BeHg4SSe4 in R3m by MACE-MPA-0 (machine-learned potential) -> lowest optical-branch frequency at the BZ center (negative for an imaginary mode) 15.77 cm^-1
HfGeO4 in P21212 by HSE06 -> computed minimum vertical band gap 4.959 eV
BVO₄ in I4̄ by LDA+U -> V/N 13 Å³ per atom
KNa₂BiBr₆ in R3, +0.8% (0001) biaxial strain by HISS -> computed band gap 4.9 eV
ScInN₂ in P3̄m1 by PBEsol -> bulk modulus 196 GPa
CsAsO₃ in Pmmn by PBEsol -> formation enthalpy -1.3 eV per atom
GaAl₂P₃ in P3m1, -1.2% (0001) biaxial strain by HSE06 -> computed minimum vertical band gap 3.216 eV
Ga5P3As2 in I-4m2 by PBE0 -> computed band gap 2.7 eV; vs expt.: GaAs0.4P0.6 (alloy, F-43m): band gap 2.1 eV (300 K)